DFT results

At the vdW-DF-C09 level, Cu3Au-type Pt₃Ni (shear strain of +6.75% between the [110] and [001] directions) shows a net magnetization of 0.29 μB per atom.
According to WC, MnGa4 in Pnnm (remark: not the ground state) has a net magnetization of 0.64 μB per atom.
According to HSE06, InGaAlVAs4 in Pm has a net magnetization of 0.25 μB per atom.
At the HSE06 level, Ti₂CoH₂ in I4/mmm, #139 shows a net magnetization of 0.21 μB per atom.
At the mBEEF level, La₂Co₂O₃S₂ in I4/mmm, #139 (remark: not the ground state) shows a net magnetization of 0.67 μB per atom.
According to optB88-vdW, Fe₂CoPtNi₂ in P4mm, #99 (-2.4% biaxial (110) strain at constant perpendicular cell length) has a net magnetization of 1.40 μB per atom.
At the LDA level, L10 NiPt in P4/mmm shows a net magnetization of 0.00 μB per atom. In experiments on Ni0.5Pt0.5 (alloy, Fm-3m), the saturation moment per atom is 0.22 μB (average moment per atom).
At the GGA-PBEsol level, LiFeI₄ in I4̄, #82 shows a net magnetization of 0.00 μB per atom.
According to rVV10, CrCo₂Ni₂ in C2/m, #12 (remark: doubtful) has a net magnetization of 0.45 μB per atom.
At the r²SCAN level, Fe₄Pt₅ in I4/mmm, #139 shows a net magnetization of 1.66 μB per atom.
According to BEEF-vdW, Ir5Co3 in P4/mmm has a net magnetization of 0.53 μB per atom.
According to AM05+SOC, PtNi₅ in P6̄m2, #187 (using the CoNi₅ cell parameters) has a net magnetization of 0.57 μB per atom.
At the r²SCAN level, SrPdNi₄ in P6̄m2, #187 shows a net magnetization of 0.42 μB per atom.
At the r2SCAN+SOC level, CrTiSiC₃ in P3m1, #156 shows a net magnetization of 0.33 μB per atom.
According to AM05, iron monoxide in Cmc2₁, #36 (using the CoO cell parameters) has a net magnetization of 0.00 μB per atom.
At the rVV10+SOC level, moly disulfide in R3̄m, #166 (using the HfS₂ cell parameters) (remark: doubtful) shows a net magnetization of 0.25 μB per atom.
At the rVV10+SOC level, MnFe2Ni3 in P2/m shows a net magnetization of 1.38 μB per atom.
At the LDA (VWN) level, 1T-VSe2 in P-3m1 (+1.5% shear strain between [1-100] and [11-20]) shows a net magnetization of 0.00 μB per atom.
At the GGA-PBEsol level, VSn2S2Se4 in P3m1 (on the lattice of TaSn2S2Se4) shows a net magnetization of 0.12 μB per atom.
According to GGA-PBEsol, tetranickel nitride in Pm3̄m, #221 (+2.4% biaxial (001) strain at constant perpendicular cell length) has a net magnetization of 0.32 μB per atom.
According to HSE06, wolframite-type nickel(II) molybdate (-3% biaxial strain parallel to (001)) (remark: not the ground state) has a net magnetization of 0.33 μB per atom.
According to LDA, LiMn₃S₄F₂ in P3̄m1, #164 has a net magnetization of 1.19 μB per atom.
According to r²SCAN, ScCo4Zn in F-43m (+3% uniaxial strain along [111]) has a net magnetization of 0.97 μB per atom.
According to GGA-PBEsol, SrMoF₆ in I4/m, #87 (-2% [110] uniaxial strain) has a net magnetization of 0.25 μB per atom.